When orthorhombic Na<sub>2</sub>FeBr<sub>4</sub> (No. 65) is calculated with SCAN+rVV10, the largest spin moment on one atom is 3.590 μB.
We ran r²SCAN on a V<sub>Cd</sub><sup>0</sup> center in tetragonal CdPbAs<sub>2</sub> (No. 122) (32-atom cell) and found that its mean outward shift of the defect site's first shell of neighbours is -0.360 Å and its largest shift of a host atom is 0.373 Å.
We ran r2SCAN+rVV10 on a V<sub>Ge</sub><sup>0</sup> center (next to 8 Ni) in trigonal CoNi<sub>6</sub>Ge<sub>4</sub> (No. 156) (33-atom cell, from the pure elements) (remark: doubtful: it includes the strain energy of another functional's geometry) and found that its defect formation energy is 2.82 eV.
When rhombohedral aluminum (No. 166) is calculated with LDA, the volume is 15.9 Å³ per atom. Experimentally, Al (Fm-3m) has a volume of 16.60 Å³/atom (diffraction).
We ran PBEsol on a V<sub>Si</sub><sup>0</sup> center in tetragonal TaSi<sub>2</sub>C<sub>3</sub> (No. 119) (30-atom cell) and found that its density of states within about 0.4 eV of the Fermi level is 0.210 states/eV per atom.
We ran r2SCAN+SOC on orthorhombic ScTeSe (No. 63) and found that its density of states within about 0.4 eV of the Fermi level is 0.238 states/eV per atom.
When a (1 1 0) slab of cubic SrCaSn (No. 216) (10.9 Å film) is calculated with WC, the electron affinity is 2.78 eV.
We ran r2SCAN+SOC on monoclinic YRu<sub>2</sub>CP (No. 15) and found that its density of states within about 0.4 eV of the Fermi level is 0.345 states/eV per atom.
When NiPd5C2 (C2) is calculated with BEEF-vdW, the density of states within about 0.4 eV of the Fermi level is 0.435 states/eV per atom.
When trigonal Hf<sub>3</sub>TiSe<sub>5</sub>Te<sub>3</sub> (No. 156) is calculated with r²SCAN, the density of states within about 0.4 eV of the Fermi level is 0.256 states/eV per atom.
We ran mBEEF on a (1 0 0) slab of monoclinic magnesium sesquicarbide (No. 12) (14.0 Å film) and found that its computed band gap is 1.15 eV.
When tetragonal MnAu<sub>12</sub>Ag<sub>3</sub> (No. 123) is calculated with PBEsol+DMFT, the largest lasting moment of a d shell in the paramagnet is 3.831 μB and the largest instantaneous moment of a d shell is 3.906 μB.